Calculated properties

In₂SeS (space group P6̄m2), (0001) in-plane biaxial strain of +1.5% | GW (G₀W₀@PBE) | calculated energy gap 0.8 eV
chalcopyrite MgSiN2 (space group I-42d), +0.75% biaxial strain in the (001) plane | DFT-PBE | strain-induced change in total energy 0.610 meV atom⁻¹ | mean in-plane stress (negative in compression) 1.240 GPa
low cristobalite (SiO₂), (001) in-plane biaxial strain of +1.2% | Vashishta (force field) | average volume per atom 14 Å3/atom [observed: unstrained SiO2 (P41212): volume 14.27 Å³/atom (diffraction)]
Ti2VC3 (space group Immm), -1% biaxial strain in the (100) plane | PET-OMAD-S (machine-learned potential) | average volume per atom 9 Å3/atom
As₂Te₃, sheet | HSE06@PBE | calculated lowest direct bandgap 1.535 eV
Cd₂TeSe (space group P4̄m2) | PBEsol+D3(BJ) | calculated lowest direct bandgap 0.324 eV
Sb₂S₂Te (space group I4/mmm) | DFT-r2SCAN | enthalpy of formation 0.0 eV/atom
Sn₃GeSe₄ (space group I4/mmm) | DFT-HSE06 (remark: doubtful: it includes the strain energy of another functional's geometry) | energy relative to the P4/mmm ordering -2.728 meV atom⁻¹
AlCuIr (space group F4̄3m) | DFT-PBEsol | lowest q = 0 optical phonon frequency ν_opt (minus sign if imaginary) 181.0 1/cm
fluorite TiO₂ | DFT-HSE06 | calculated lowest direct bandgap 3.331 eV [observed: TiO2 (anatase, I41/amd): smallest direct gap 3.98 eV (experiment quoted from earlier work)]
ferberite (WFeO₄), under uniaxial strain of -0.8% in the [001] direction | DFT-PBE | DOS within ~0.4 eV of E_F 0.450 states/eV per atom | spin polarisation in the vicinity of the Fermi level -99.87 % | highest spin magnetic moment among all atomic sites 3.569 μB | strain-induced change in total energy 0.511 meV atom⁻¹ | uniaxial stress (+ tensile, − compressive) -1.662 GPa [observed: unstrained WFeO4 (P2/c): ordered moment 4.75 μB (for Fe, 30 K, neutron powder diffraction)]
Ge₃P₄ (space group P31c) | PET-MAD-S 1.6 (machine-learned potential) | average volume per atom 22 Å3/atom
VS2, sheet, on the lattice of SnS2 | DFT-PBE (remark: without LO-TO splitting) | top zone-centre optical mode 243 1/cm
Cu2CdSnO4 (space group P-3m1), at 5 GPa | DFT-r2SCAN | magnetic moment per atom 0.1 μ_B/atom
Ga₂FeCr (space group P4/mmm) | WC | magnetic moment per atom 0.0 μ_B/atom
ScSbO4 (space group I41/amd) | DFT-r2SCAN | calculated lowest direct bandgap 2.757 eV
K3Ca2SbO6 (space group Fddd), +3.38% shear strain between [001] and [010] | DFT-PBEsol | average electron effective mass 0.44 m₀
GdLuO₃ (space group P3m1) | HSE03 (remark: doubtful: the k-points may have missed a band edge, or a crossing of bands) | calculated energy gap 5.5 eV
MgHgSe₂ (space group P3m1) | DFT-r2SCAN | average volume per atom 28 Å3/atom
MoWN₂ (space group P3m1) | PET-OMat-S (machine-learned potential) | Voigt–Reuss–Hill shear modulus 205.5 GPa | Young's modulus (Voigt–Reuss–Hill average) 519.7 GPa | elastic tensor component C11 618.3 GPa | elastic tensor component C12 252.1 GPa | elastic tensor component C13 209.7 GPa | elastic tensor component C33 737.4 GPa
hexagonal ZnTe (space group P6₃mc) | DFT (LDA) | average volume per atom 27 Å3/atom [observed: volume 27.59 Å³/atom (diffraction)]
Pt₂CoFeB₄ (space group Pm), (100) in-plane biaxial strain of -0.8% | DFT (LDA) | strain-induced change in total energy 1.271 meV atom⁻¹ | mean in-plane stress (negative in compression) -2.947 GPa
24R-SiC (space group R3m) | DFT-PBEsol | average volume per atom 10 Å3/atom [observed: volume 10.37 Å³/atom (24-layer polytype, diffraction)]
Mg2Cd2P2BrCl (space group C2), +1.5% uniaxial strain along [010], other dimensions held | HSE06@PBE | calculated energy gap 2.4 eV
SiGe (space group Cm), (001) in-plane biaxial strain of +3% | GFN1-xTB (tight binding) | average volume per atom 24 Å3/atom
GeSnSe₄ (space group P3̄m1) | PBE+D3(BJ) (remark: without LO-TO splitting) | top zone-centre optical mode 271 1/cm
BaZrS3 (space group P3m1) | HSE06@PBE | calculated energy gap 2.3 eV [observed: BaZrS3 (perovskite, Pnma): band gap 1.73 eV (direct, UV-Vis and photoluminescence)]
wurtzite GaP (space group P63mc) | DFT-PBE | θ_D^el 424.0 K [observed: GaP (F-43m): Debye temperature 446 K (300 K)]
Al₂Ga₂B₃As₇ (space group I4̄m2), under uniaxial strain of +1.2% in the [100] direction | PET-MAD-S 1.6 (machine-learned potential) | strain-induced change in total energy 1.291 meV atom⁻¹ | uniaxial stress (+ tensile, − compressive) 1.817 GPa
A-type Nd₂O₃ | DFT-PBEsol | enthalpy of formation -3.4 eV/atom [observed: formation enthalpy -432.1 kcal/mol (hexagonal, 298 K)]
MgSnO2 (space group Amm2) | rev-vdW-DF2 | unit-cell edge length a 3.133 angstrom | unit-cell parameter b 3.199 angstrom | c lattice constant 11.11 angstrom | density 5.219 g/cm^3 | mean distance to the closest neighbouring atom 2.115 angstrom
1T-TaSe₂ (space group P3̄m1), (0001) in-plane biaxial strain of +1% | DFT-PBEsol | DOS within ~0.2 eV of E_F 0.533 states/eV per atom | average Fermi velocity 5.124 10⁵ m/s